Calculations on Heusler NbCo2Al [Fm-3m] (-0.5% uniaxial strain along [001]) with vdW-DF2 yield a density of states within about 0.2 eV of the Fermi level of 0.295 states/eV per atom, a mean Fermi velocity of 3.522 10⁵ m/s, a spin polarisation near the Fermi level of 88.49 %, a largest spin moment on one atom of 1.018 μB, an energy relative to the unstrained cell of 0.193 meV/atom and a uniaxial stress, positive in tension of -0.820 GPa. Measurements on unstrained NbCo2Al (Fm-3m) find an ordered moment of 0.67 μB (for Co).
Calculations on ZrIr2Au [P4/mmm] with OFR2 yield a density of states within about 0.2 eV of the Fermi level of 0.746 states/eV per atom and a mean Fermi velocity of 3.400 10⁵ m/s.